Calculated properties

Mg3Nb6O11(11-20) (P-3m1)/ZrSe3(001) (P21/m) interface; r2SCAN+rVV10 with HSE06 band edges; valence band step from ZrSe3 to Mg3Nb6O11: 0.421 eV; conduction band step from ZrSe3 to Mg3Nb6O11: 0.656 eV
C2/m Gd3BiO3(100) on Pm-3m PbTiO3(100); r2SCAN+rVV10 with HSE06 band edges (remark: 4f levels left out); valence band step from PbTiO3 to Gd3BiO3: 3.31 eV; conduction band step from PbTiO3 to Gd3BiO3: 1.22 eV
Nb5Te4 (space group #87); DFT (r2SCAN); volume per atom: 22 Å³ per atom [measured: volume 21.63 Å³/atom (diffraction)]
film of Ni3Si(100) (Pm-3m) on SnTe(100) (Fm-3m); r2SCAN+rVV10 (remark: this method failed a lab check: work of separation); work of separation: 2.30 J/m2
Cu3Au(111)/LaAlO3(10−10) interface; r2SCAN+rVV10 (remark: this method failed a lab check: a work of adhesion's change between two substrates); work of separation: 0.900 J/m2; work of adhesion (capped at twice the metal surface energy): 0.899 J/m2; angle of contact: 117 °
NaMgF3(101) (Pnma) contacted by Nb(100) (Im-3m); r2SCAN+rVV10 with HSE06 band edges (remark: this method failed a lab check: a barrier's change between two metals on one substrate); Schottky barrier Φ_n: 2.33 eV; Schottky barrier Φ_p: 7.28 eV
film of Nb4N5(100) (I4/m) on InN(0001)A (P63mc); r2SCAN+rVV10; minimum interfacial distance: 1.87 Å; interfacial dipole energy: -1.18 eV
amorphous Ti0.6Hf0.4O2 on 4H-SiC; r2SCAN with hybrid band edges (remark: a learned potential made the glass; this method failed a lab check: barrier for electrons); conduction band step from 4H-SiC to Ti0.6Hf0.4O2: -0.0760 eV
MgBr2 on SnSe; r2SCAN+rVV10; binding energy E_b: 12.2 meV Å⁻²; interlayer spacing: 3.62 Å; interface dipole potential step: -0.151 eV
(118)-oriented Ni2Mn surface (space group #141); DFT (r2SCAN); work function Φ: 4.5 eV
film of SrHfO3(101) (Pnma) on LaAsTe(001) (Pnma); r2SCAN+rVV10; work of separation: 1.36 J/m2; minimum interfacial distance: 2.59 Å; interfacial dipole energy: -1.21 eV
film of Dy2O2Te(101) (I4/mmm) on WSe2(0001) (P63/mmc); r2SCAN+rVV10; work of separation: 0.489 J/m2; minimum interfacial distance: 3.11 Å; interfacial dipole energy: -1.12 eV
Pd(001)/Ca-terminated CaTiO3(010) interface; r2SCAN+rVV10 (remark: this method failed a lab check: a work of adhesion's change between two substrates); work of separation: 1.23 J/m2; work of adhesion (capped at twice the metal surface energy): 1.23 J/m2; angle of contact: 115 °
P2/c ScNbO4(010) on R-3m Bi2Se3(0001); r2SCAN+rVV10; work of separation: 0.307 J/m2; minimum interfacial distance: 3.02 Å; interfacial dipole energy: 0.113 eV
CaTeO3 (2L); r2SCAN+rVV10; work of separation: 0.346 J/m2; shear stiffness per unit area: 47.5 GPa/nm; vertical separation Δz from the lower layer's top atom to the upper layer's bottom atom: 2.09 Å
BeS(110) (F-43m)/OsAs2(010) (Pnnm) interface; r2SCAN+rVV10 with HSE06 band edges; valence band step from OsAs2 to BeS: -1.19 eV; conduction band step from OsAs2 to BeS: 1.63 eV
film of Ag(100) (Fm-3m) on KSnAs(10-10) (P63mc); r2SCAN+rVV10 (remark: this method failed a lab check: work of separation); work of separation: 0.980 J/m2
film of Y2C(0001) (R-3m) on Sb2Te3(0001) (R-3m); r2SCAN+rVV10; minimum interfacial distance: 3.02 Å; interfacial dipole energy: -0.263 eV
Pm-3m ScPt(110) on I4/mcm Ta2Ni(211); r2SCAN+rVV10; work of separation: 3.62 J/m2; minimum interfacial distance: 2.48 Å; contact potential difference Φ(ScPt) − Φ(Ta2Ni): -0.815 eV
film of LiC(101) (Immm) on AlN(10-10) (P63mc); r2SCAN+rVV10; work of separation: 1.17 J/m2; minimum interfacial distance: 1.95 Å; interfacial dipole energy: -1.04 eV
RbAu(110) (Pm-3m)/InGaSb2(100) (P-4m2) [zincblende (110)] interface; r2SCAN+rVV10 with HSE06 band edges; valence band step from InGaSb2 to RbAu: -0.363 eV; conduction band step from InGaSb2 to RbAu: -0.295 eV
film of Al(111) (Fm-3m) on Li2CN2(101) (I4/mmm), coincidence cell 2; r2SCAN+rVV10; minimum interfacial distance: 2.07 Å; interfacial dipole energy: 1.86 eV
RbMnF3(100) (Pm-3m)/PbSe(100) (Fm-3m) interface; r2SCAN+rVV10 with HSE06 band edges; valence band step from PbSe to RbMnF3: -1.67 eV; conduction band step from PbSe to RbMnF3: 3.51 eV
film of Cu(110) (Fm-3m) on Bi12SiO20(110) (I23); r2SCAN+rVV10 (remark: this method failed a lab check: work of separation); work of separation: 1.08 J/m2
film of TaN(10-10) (P-62m) on TeO2(110) (P41212); r2SCAN+rVV10; minimum interfacial distance: 1.89 Å; interfacial dipole energy: 0.720 eV
OsP2(001) (Pnnm) contacted by Au(111) (Fm-3m); r2SCAN+rVV10 with HSE06 band edges (remark: this method failed a lab check: a barrier's change between two metals on one substrate); Schottky barrier Φ_n: 0.819 eV; Schottky barrier Φ_p: 0.557 eV
SrTi0.75Zr0.25O3/KNbO3 on a (001) SrTiO3 substrate; a dielectric-dependent hybrid with spin–orbit coupling; valence band step from KNbO3 to SrTi0.75Zr0.25O3: -0.0925 eV; theoretical band gap of SrTi0.75Zr0.25O3: 3.74 eV; theoretical band gap of KNbO3: 2.98 eV
Si(110)–PdSi interface; DFT (r2SCAN); interfacial energy γ: 0.988 J/m2
film of VS4(11-1) (C2/c) on RbTbS2(10-14) (R-3m); r2SCAN+rVV10; work of separation: 0.331 J/m2; minimum interfacial distance: 3.06 Å; interfacial dipole energy: 0.321 eV
film of V2AlC(0001) (P63/mmc) on AgInSe2(110) (I-42d), coincidence cell 2; r2SCAN+rVV10 (remark: this method failed a lab check: work of separation); work of separation: 2.65 J/m2
film of RuAl2(001) (Fddd) on GaS(0001) (P63/mmc); r2SCAN+rVV10; work of separation: 0.478 J/m2; minimum interfacial distance: 2.43 Å; interfacial dipole energy: 0.121 eV
In(101) contact to antimonene monolayer; r2SCAN+rVV10 with HSE06 band edges (remark: this method failed a lab check: a barrier's change between two contacts, against spectra); Schottky barrier Φ_n: 0.571 eV; Schottky barrier Φ_p: 0.898 eV